At the MACE-MPA-0 (machine-learned potential) level, magnesium titanium trioxide perovskite (space group Pnma) shows an energy relative to the I4/mcm phase of -178.6 meV atom⁻¹.

In the lab, unstrained Na2Si2O5 (P21/c) shows a volume of 13.09 Å³/atom (diffraction). At the DFT-LDA level, Na2Si2O5 (disodium disilicate) (space group P4/mmm) (biaxial ε_∥ = -0.5%, (100) plane) shows a volume per atom of 9.4 A^3/atom.

According to PET-OMat-S (machine-learned potential), theta-CuAl2 (space group I4/mcm) (biaxial ε_∥ = +2%, (001) plane) has a strain energy of 5.787 meV atom⁻¹ and a ⟨σ_∥⟩ (tension positive) of 3.113 GPa.

According to GFN1-xTB (tight binding), TiWS2Se2 (space group P-6m2) has a volume per atom of 17.7 A^3/atom.

At the Tersoff (force field) level, Ge5Si (space group P3m1) shows a volume per atom of 22.2 A^3/atom.

At the r2SCAN+D3(BJ) level, ordered TiSnS2.5Se1.5 (space group Pm) (uniaxial [100] strain of -2.4%) shows a volume per atom of 22.3 A^3/atom.

According to r2SCAN meta-GGA, ordered Ga0.5Al0.5As (space group P3m1) has a volume per atom of 22.8 A^3/atom.

At the DFT-LDA level, an ultrathin sheet of BiSb5Se2Te7 shows a calculated smallest direct gap of 0.813 eV.

According to DFT-LDA, WMoRu5Ir (space group Amm2) has a density of states within about 0.2 eV of the Fermi energy of 0.860 states/eV per atom.

According to rigid-ion Morse (force field), ZnSnO3 (space group R32) (-2.4% biaxial strain in the (0001) plane) has a volume per atom of 10.8 A^3/atom.

As measured, CsPbF3 (Pm-3m) has a volume of 22.12 Å³/atom (diffraction). According to SCAN, cubic CsPbF3 (space group Pm-3m) has a volume per atom of 22.0 A^3/atom.

At the HSE06@PBE level, GeBi2Sb2Te7 (space group P3m1) (remark: doubtful: the step to a band edge, which was taken from another method's bands, may not hold here) shows a calculated energy gap of 0.47 eV.

At the r2SCAN meta-GGA level, ordered Ge0.75Si0.25O2 (space group P2) (biaxial ε_∥ = +1%, (001) plane) shows a lattice parameter a of 4.296 angstrom, a b of 5.315 angstrom, a length of lattice vector c of 4.677 angstrom, a D_calc of 5.815 g cm⁻³, a ⟨d_NN⟩ of 1.826 angstrom and a min. Ge–1NN distance of 1.846 angstrom.

At the GGA-PBE level, ordered In0.5Al0.5P (space group P-4m2) (uniaxial [110] strain of -1%) shows a lattice parameter a of 4.030 angstrom, a length of lattice vector c of 5.747 angstrom, a D_calc of 3.626 g cm⁻³, a ⟨d_NN⟩ of 2.440 angstrom, a min. P–1NN distance of 2.402 angstrom and a longest P bond length in the first coordination shell of 2.551 angstrom.

According to GGA-PBE, MnTc3Ti2 (space group Cmcm) has a highest spin magnetic moment among all atomic sites of 1.790 Bohr magnetons.

At the rev-vdW-DF2 level, Sc4C2Ge (space group R3m) shows a density of states within about 0.2 eV of the Fermi energy of 0.810 states/eV per atom.

According to GGA-PBE, a sheet of C (-2% uniaxial strain in its plane, at right angles to a shortest lattice vector) has a WF of 4.33 eV.

At the GGA-PBEsol level, tetragonal SrTiO3 (space group I4/mcm) (remark: doubtful) shows a hole conductivity effective mass (directional harmonic mean) of 1.510 m_0.

At the GGA-PBE level, BeLiAs (space group P6_3/mmc) (with the lattice vectors of LiBeSb) shows a calculated smallest direct gap of 1.764 eV.

At the GGA-PBEsol level, Ga2Nb3Zr3 (space group Pmm2) shows a volume per atom of 18.3 A^3/atom.

At the MACE-MPA-0 (machine-learned potential) level, MoHfN2 (space group P-6m2) (strained +1.5% in shear between [11-20] and [1-100]) shows a strain energy of -1.569 meV atom⁻¹ and a stress in shear of -0.809 GPa.

At the SevenNet-0 (machine-learned potential) level, NaK5Te3 (space group P-62m) shows a bulk modulus K of 18 GPa.

According to GGA-PBE, Zn2MgO3 (space group P3m1) (with the lattice vectors of CdZn2O3) has a hole conductivity effective mass (directional harmonic mean) of 0.755 m_0.

At the GGA-PBE level, AlGa2YO6 (space group R3) shows a volume per atom of 10.6 A^3/atom.